Computed values

NaTlAg2Cl4 (sodium thallium silver chloride) (space group Pmmm, #47)
functional: r²SCAN, of the electrons alone
refractive index: 1.978
birefringence: 0.066

Cs4Br3F2 (space group P-1, #2)
functional: r²SCAN
width of the clear window above the lowest plasmon: 4.46 eV
width of the hyperbolic range of photon energy: 1.48 eV
chroma C*: 17
lightness L*: 48
redness a*: 9
yellowness b*: 14

rock-salt TiC (space group Fm-3m, #225)
functional: PBEsol, at 300 K with vibrations
volume at 300 K with vibrations by PBEsol: 9.99 Å³ per atom
experiment: volume = 10.13 Å³/atom (diffraction)

LiPdH2 (lithium palladium hydride) (space group R-3m, #166)
functional: r²SCAN
resistivity at 300 K of a square wire 8 nm wide in r2SCAN: 8.8 μΩ cm

Cu2WSe4 (space group I-42m)
functional: a calculation of effective masses (r²SCAN on HSE06+D3's structure, without spin-orbit coupling)
mean hole mass: 0.92 mₑ
density-of-states mass of the electrons: 2.17 mₑ
electron mass in the lightest direction: 1.23 mₑ
electron mass in the heaviest direction: 1.68 mₑ
electrons' distance to the next band at their edge: 0.02 eV
density-of-states mass of the holes: 1.38 mₑ

K2Ga2As2O7 (space group P-31c)
functional: r²SCAN+rVV10
formation energy: -1.80 eV/atom

BaCdGeS4 (space group I-4, #82)
functional: HSE06
computed least direct gap: 3.12 eV
experiment: BaCdGeS4 (orthorhombic, Fdd2): band gap = 2.58 eV

Na2Pb2O3 (sodium lead oxide) (space group R3c, #161)
functional: r²SCAN
net magnetic moment: 0.00 μB/atom

Ca5P8 (calcium phosphide) (space group C2/m, #12)
functional: r²SCAN+rVV10
volume: 22.2 Å³/atom

RbGeBr3 (space group R3c, #161)
functional: r²SCAN+rVV10
lowest optical vibration at Γ: -19 cm⁻¹
highest vibration at Γ, with the longitudinal shift: 204 cm⁻¹

pyrochlore Ho2Zr2O7
functional: r²SCAN
remark: without LO-TO splitting
highest zone-center phonon frequency: 783 cm-1

AgGaBr4 (silver gallium bromide) (space group I4_1/a, #88)
functional: r²SCAN+rVV10
remark: without LO-TO splitting
highest zone-center phonon frequency: 290 cm-1

Lu-Pd-Al compound LuPd4Al4 (space group P4/mmm, #123)
functional: PBE
volume: 16.8 Å³/atom

Cs2LiBiO4 (space group I-4)
functional: r²SCAN
density: 5.56 g/cm³
energy above competing phases: 47 meV/atom
cohesive energy: 3.51 eV/atom

K3(BH4)2Cl (space group P-3m1, #164)
functional: HSE06
computed least direct gap: 7.28 eV

cubic Mg2Ge
functional: HSE06
net magnetic moment: 0.00 μB/atom